Computed values

Crystal & Space group & System & Functional & Remark & Result & measured \\
\hline
rock-salt CdTe & Fm-3m & - & r²SCAN & - & mean atomic volume 28.2 Å³ per atom & CdTe (F-43m): volume 34.01 Å³/atom (diffraction) \\
VNbO4 & Cmmm & -1.5% uniaxial strain along [100] & HSE & - & net spin moment 0.33 Bohr magnetons per atom & - \\
trigonal Cd4SSeTe2 & #156 & -1% uniaxial strain along [0001] & optB88-vdW & - & mean atomic volume 32.0 Å³ per atom & - \\
rhombohedral B2NP & #160 & - & GGA-PBE & - & formation enthalpy -0.39 eV/atom & - \\
orthorhombic PtHfSi & #62 & - & GGA-PBEsol & - & mean atomic volume 15.7 Å³ per atom & volume 15.91 Å³/atom (diffraction) \\
orthorhombic V2Zr3N5 & #71 & - & GGA-PBEsol & - & net spin moment 0.25 Bohr magnetons per atom & - \\
monoclinic NbTaLu2O8 & #5 & - & MACE-MPA-0 (machine-learned potential) & - & bulk elastic modulus 159 GPa & - \\
rhombohedral Sn2InCuLi4 & #166 & - & PET-MAD-S 1.6 (machine-learned potential) & - & lowest optical-branch frequency at the BZ center (negative for an imaginary mode) 28.14 cm⁻¹ & - \\
Pt2IrNiSi4 & Pm & +1.5% uniaxial strain along [001] & DFT-LDA & - & calculated bandgap energy 0.00 eV & - \\
trigonal W4S3Se5 & #156 & +2.25% uniaxial strain along [0001], other dimensions held & DFT-LDA & - & effective mass of electrons 0.36 m_0 & - \\
hexagonal CoTi & #187 & - & GGA-PBEsol & - & mean atomic volume 12.9 Å³ per atom & - \\
GaSb & - & - & GGA-PBE & - & mass density 5.300 g/cm3; average nearest-neighbor distance 2.691 angstrom; lattice constant a 6.214 angstrom; minimum nearest-neighbour distance for Ga 2.691 angstrom & density 5.62 g/cm³ (zincblende), a = 6.095 Å (zincblende, 77 K) \\
orthorhombic Sb2O & #64 & at 6 GPa & GGA-PBEsol & - & mass density 7.106 g/cm3; average nearest-neighbor distance 2.302 angstrom; average O-site bond length (5 nearest neighbors) 2.281 angstrom & - \\
monoclinic Ho2KRbS4 & #12 & - & PET-OMat-S (machine-learned potential) & - & bulk elastic modulus 44 GPa & - \\
MoCo2 & P63/mmc & - & GGA-PBE & - & formation enthalpy 0.02 eV/atom & - \\
Pb4SeTe3 & P3m1 & - & WC & doubtful: it includes the strain energy of another functional's geometry & formation enthalpy -0.24 eV/atom & - \\